{"compound": "CsLiZnF6", "space_group": "P312", "method": "PET-MAD-S 1.6 (machine-learned potential)", "elastic stiffness constant C44 [GPa]": 11.79, "polycrystalline Poisson's ratio ν (Hill average)": 0.305, "polycrystalline longitudinal sound velocity [km s⁻¹]": 3.178, "vt (polycrystal) [km s⁻¹]": 1.683, "θD^el [K]": 219.7}
{"compound": "Ge4SnC3", "space_group": "P3m1", "method": "GFN1-xTB (tight binding)", "bulk modulus B0 [GPa]": 108}
{"compound": "SrPtGe2Si", "space_group": "I4mm", "method": "DFT-LDA", "average volume per atom [Å³ per atom]": 19.0}
{"compound": "NbSnSSe3", "space_group": "P3m1", "method": "rVV10", "theoretical density [g cm⁻³]": 5.622, "mean nearest-neighbour distance [Å]": 2.679, "a-axis lattice constant [Å]": 3.632, "c-axis lattice parameter [Å]": 12.43, "average Nb-site bond length (6 nearest neighbors) [Å]": 2.617}
{"compound": "ordered Ga0.2Al0.8N", "space_group": "Immm", "system": "+3% uniaxial strain along [010]", "method": "r2SCAN meta-GGA", "distance from gallium to the furthest atom in its first coordination sphere [Å]": 2.098, "mean transverse normal strain [%]": -0.813}
{"compound": "ZrRhAuZn", "space_group": "I-4m2", "method": "r2SCAN meta-GGA", "remark": "doubtful", "electron-phonon resistivity at 300 K [μΩ·cm]": 39.9}
{"compound": "Ta2Nb2VN5", "space_group": "P3m1", "method": "PET-OMAD-S (machine-learned potential)", "heat of formation [eV per atom]": -1.33}
{"compound": "Si4C3Ge", "space_group": "I-42m", "system": "at 2.5 GPa", "method": "r2SCAN meta-GGA", "calculated minimum direct band gap [eV]": 0.374}
{"compound": "Ca2Sn3Al", "space_group": "Cm", "method": "DFT (PBEsol)", "θD^el [K]": 215.4}
{"compound": "LaZnGa", "space_group": "P6_3/mmc", "method": "HSEsol", "lowest Γ-point phonon frequency excluding acoustic modes (imaginary reported as negative) [1/cm]": -131.9}
{"compound": "AlPO4", "space_group": "Cmmm", "method": "PET-MAD-S 1.6+D3(BJ) (machine-learned potential)", "average volume per atom [Å³ per atom]": 8.0, "experiment": "AlPO4 (P3121): volume = 12.89 Å³/atom (diffraction)"}
{"compound": "MgHg2Zn2Se5", "space_group": "I-4m2", "method": "r2SCAN+rVV10", "CBM effective mass [m0]": 0.09}